Formula; Space group; System; Theory; Remark; Result; experimental value
TaNb3Mo4; Pmmm, #47; [010] axis strained uniaxially by +1.6%; r²SCAN; -; "near-Fermi-level density of states (DOS, window half-width ≈ 0.2 eV) 0.603 states/eV per atom; strain energy 2.532 meV per atom; axial stress under uniaxial loading (tensile positive) 2.828 GPa"; -
Zr2PdSb3; P-4m2, #115; (001) plane strained biaxially by +3%, remaining dimensions unchanged; LDA+SOC; -; calculated band-gap energy 0.00 eV; -
Ba2IrNi; R3m, #160; -; r2SCAN+D3(BJ); -; lowest zone-centre optic mode frequency (negative when imaginary) 53.48 1/cm; -
ScRu3B2; P6/mmm, #191; -; PET-OMat-S (machine-learned potential); -; incompressibility 230 GPa; -
Ti4Pt3Cu; Pmmm; -; PBEsol; -; incompressibility 195 GPa; -
ZnO; F-43m, #216; [001] axis strained uniaxially by +4.5%; PET-OMat-S (machine-learned potential); -; "average lattice thermal conductivity at 300 K 48.69 W m-1 K-1; phonon thermal conductivity perpendicular to the c-axis at 300 K 45.87 W m-1 K-1; lattice thermal conductivity parallel to c (300 K) 54.33 W m-1 K-1; average lattice thermal conductivity of the isotopically pure crystal at 300 K 53.11 W m-1 K-1"; "unstrained ZnO (P63mc): thermal conductivity 60 W/(m K) (ceramic, 298 K, 0.5% porosity), thermal conductivity 54 W/(m K) (single crystal, along c, 300 K); unstrained ZnO (wurtzite, P63mc): thermal conductivity 60 W/(m K) (in the basal plane)"
BeHg3S4; I-42m, #121; -; r²SCAN; without LO-TO splitting; ω_max(Γ) 490 1/cm; -
AgPbP; R3m; -; PBEsol; without LO-TO splitting; ω_max(Γ) 374 1/cm; -
BaCdTe2; I-4m2; -; WC; -; lowest zone-centre optic mode frequency (negative when imaginary) 50.90 1/cm; -
InAlPAs; P3m1, #156; [1-100] axis strained uniaxially by -4.5%; PBEsol on HSE06 bands + SOC; doubtful; electron mobility parallel to the applied stress at 300 K 117.6 cm² V⁻¹ s⁻¹; -
FrCsPb2F6; Fm-3m; -0.8% biaxial strain in the (111) plane; PBEsol; -; lowest zone-centre optic mode frequency (negative when imaginary) -63.47 1/cm; -
Mo3Al; Immm; -; PBEsol; -; "lowest zone-centre optic mode frequency (negative when imaginary) 160.2 1/cm; total EPC strength λ 0.559; electron mean free path λ (300 K) 4.162 nm"; -
IBrCl2; P-1, #2; at 2 gigapascals; LDA; -; atomic volume 25.9 Å³ per atom; -
MgAu2SnSSe3; Cm, #8; -; PET-OMat-S (machine-learned potential); without LO-TO splitting; ω_max(Γ) 313 1/cm; -
skippenite (Bi2Se2Te); -; shear strain of +1.2% between the [1-100] and [11-20] directions; GFN1-xTB (tight binding); without LO-TO splitting; ω_max(Γ) 208 1/cm; unstrained Bi2Se2Te (rhombohedral tetradymite-type, R-3m): highest zone-centre phonon 159 cm⁻¹ (300 K, polarised micro-Raman)
BeHgGe2As4; I-42m, #121; -; PET-MAD-S 1.6 (machine-learned potential); -; "Hill-averaged shear modulus GH 37.48 GPa; aggregate Young's modulus Y (VRH) 94.59 GPa; C11 104.0 GPa; C12 48.89 GPa; C13 49.00 GPa; C33 94.78 GPa"; -
ZrTeSe2S2; P-1, #2; -; r2SCAN+D3(BJ); -; formation energy -0.85 eV/atom; -
ScInN2; R-3m, #166; at 6 gigapascals; revTPSS; -; atomic volume 11.8 Å³ per atom; -
matlockite-type BaFCl; P4/nmm; -; HSE06; -; atomic volume 23.6 Å³ per atom; volume 23.25 Å³/atom (diffraction)
BaPtF6; R-3m, #166; -; PBEsol; doubtful; directional harmonic mean hole mass ⟨1/mh*⟩⁻¹ 6.915 mₑ; -
In2GaNAs2; Imm2, #44; -; r²SCAN; -; "theoretical density 5.945 g/cm³; average distance from each atom to its closest neighbor 2.260 Å; length of lattice vector a 3.882 Å; b lattice parameter 12.10 Å; lattice parameter c 5.509 Å; average of the 4 shortest interatomic distances from the N site 2.168 Å"; -
V2CGe; R-3m, #166; -; HSE06; without LO-TO splitting; ω_max(Γ) 736 1/cm; -
ZrTiSe2Te2; P3m1, #156; -; r2SCAN+rVV10; without LO-TO splitting; ω_max(Γ) 283 1/cm; -
HgHfCl6; R-3, #148; -; r²SCAN; -; formation energy -1.58 eV/atom; -